DFT results

When SnAl2CaO6 [R32, no. 155] (P = 15 GPa) is calculated with PBE0@PBE, the theoretical band gap is 3.63 eV.

When Ga4P3Sb [Amm2] (+1.5% uniaxial strain along [100]) is calculated with PET-OMAD-S (machine-learned potential), the energy relative to the unstrained cell is 1.443 meV/atom and the uniaxial stress, positive in tension is 1.427 GPa.

We ran GGA-PBEsol on NaIO2Cl2 [Cmcm, no. 63] and found that its volume is 21.5 Å³ per atom.

We ran HSE06 on AgLa3SiS7 [P63, no. 173] (-1.5% equibiaxial strain in (0001), other strain components zero) and found that its theoretical smallest direct gap is 3.091 eV.

When FeAuCoGe2 [Pmma, no. 51] is calculated with GGA-PBE, the volume is 14.9 Å³ per atom.

When In2GaPAs2 [P3m1] is calculated with r²SCAN, the elastic constant C33 is 129.9 GPa, the elastic constant C44 is 30.22 GPa, the Poisson's ratio (Hill average) is 0.274, the Vickers hardness (empirical estimate) is 5.145 GPa, the longitudinal speed of sound in a polycrystal is 4.597 km/s and the transverse speed of sound in a polycrystal is 2.566 km/s.

We ran PBEsol+D3 on In6AlAs7 [R3m] and found that its formation energy is -0.24 eV per atom.

When Hg3SSeTe [P3m1, no. 156] is calculated with GGA-PBE, the lowest optical phonon at the zone centre (negative if imaginary) is 18.16 cm⁻¹.

When TaGaBa2O6 [P4/mmm, no. 123] is calculated with r²SCAN, the theoretical band gap is 1.61 eV.

We ran PET-OMAD-S (machine-learned potential) on hafnium nitride [P63/mmc, no. 194] (NiAs-type starting geometry) and found that its volume is 11.8 Å³ per atom. Experiment gives HfN (Fm-3m) a volume of 11.53 Å³/atom (diffraction).

When OsCu4N4 [P-43m, no. 215] is calculated with GGA-PBEsol, the density is 8.435 g/cm³, the mean distance to the nearest neighbour is 1.948 Å, the lattice constant a is 4.619 Å and the mean distance from the Cu site to its first shell of neighbours is 2.146 Å.

We ran optB88-vdW on AlGa2InSe6 [R3, no. 146] (+0.8% (0001) biaxial strain) (remark: doubtful) and found that its density of states within about 0.2 eV of the Fermi level is 0.015 states/eV per atom.